{"compound": "Ca2SnP2Cl2", "space_group": "R-3m, rhombohedral", "method": "DFT (PBE)", "net moment [μB/atom]": 0.0}
{"compound": "double perovskite Lu2NiMnO6", "experiment": "saturation moment per atom = 0.52 μB (2.5 K, magnetometry)", "method": "r2SCAN+U", "net moment [μB/atom]": 0.5}
{"compound": "LiCuO2", "space_group": "I41/a, tetragonal", "method": "HSEsol", "net moment [μB/atom]": 0.0}
{"compound": "LuOF", "space_group": "R-3m", "method": "r2SCAN+D4", "net moment [μB/atom]": 0.0}
{"compound": "Fe2O3", "space_group": "C2", "experiment": "Fe2O3 (γ, spinel, Fd-3m): saturation moment per atom = 0.46 μB", "method": "r2SCAN+U", "net moment [μB/atom]": 0.0}
{"compound": "Ca5MgPb3", "space_group": "P63/mcm, hexagonal", "method": "r2SCAN meta-GGA", "net moment [μB/atom]": 0.0}
{"compound": "LiBF4", "space_group": "R3", "method": "r2SCAN meta-GGA", "net moment [μB/atom]": 0.0}
{"compound": "CrPaTcO6", "space_group": "P312", "method": "r2SCAN+U", "net moment [μB/atom]": 0.0}
{"compound": "Mn3Fe3Al2C", "space_group": "R3m", "method": "r2SCAN meta-GGA", "net moment [μB/atom]": 1.7}
{"compound": "W7Al2", "space_group": "P-3m1, trigonal", "method": "r2SCAN meta-GGA", "net moment [μB/atom]": 0.0}
{"compound": "Li2AgP", "space_group": "P63/mmc", "method": "HSE06 hybrid DFT", "net moment [μB/atom]": 0.0}
{"compound": "Ta5Co8Ga3", "space_group": "Pm-3m, cubic", "method": "r2SCAN meta-GGA", "net moment [μB/atom]": 0.6}
{"compound": "CsAlO2", "space_group": "Fd-3m", "method": "r2SCAN meta-GGA", "net moment [μB/atom]": 0.0}
{"compound": "CsKSn2Bi2", "space_group": "P3m1", "method": "HSE06 hybrid DFT", "net moment [μB/atom]": 0.0}
{"compound": "S2Cl3", "space_group": "P-1", "method": "r2SCAN+D4", "net moment [μB/atom]": 0.0}
{"compound": "Mn3Si", "space_group": "P63/mmc", "method": "DFT (PBE)", "net moment [μB/atom]": 0.0}